Computed values

AM05 predicts that InBiS2 [R-3m] has an elastic constant C44 of 36.96 GPa, a highest zone-centre vibration of the computed cell of 210.6 cm⁻¹, a Poisson's ratio (Hill average) of 0.266, a longitudinal speed of sound in a polycrystal of 3.483 km/s, a transverse speed of sound in a polycrystal of 1.966 km/s and an elastic Debye temperature of 220.9 K.
r2SCAN meta-GGA gives chalcopyrite CuInSe2 [I-42d] an elastic constant C44 of 33.08 GPa, a Poisson's ratio (Hill average) of 0.333, a longitudinal speed of sound in a polycrystal of 4.029 km/s, a transverse speed of sound in a polycrystal of 2.018 km/s and an elastic Debye temperature of 231.8 K. Experiment gives it a Poisson's ratio of 0.35 (polycrystal, 295 K, from pulse-echo speeds of sound), a longitudinal speed of sound of 3.77 km/s (diamond-like, literature experiment), a transverse speed of sound of 1.982 km/s (polycrystal, 295 K, ultrasonic pulse-echo) and a Debye temperature of 218 K (chalcopyrite).
SevenNet-l3i5 (machine-learned potential) gives Ca2Pt3Sn [R-3m] an elastic constant C44 of 28.31 GPa, a Poisson's ratio (Hill average) of 0.358, a longitudinal speed of sound in a polycrystal of 3.911 km/s, a transverse speed of sound in a polycrystal of 1.841 km/s and an elastic Debye temperature of 225.6 K.
r2SCAN meta-GGA predicts that CaTiIrIn [F-43m] has an elastic constant C44 of 33.52 GPa, a Poisson's ratio (Hill average) of 0.376, a longitudinal speed of sound in a polycrystal of 4.331 km/s, a transverse speed of sound in a polycrystal of 1.932 km/s and an elastic Debye temperature of 246.3 K.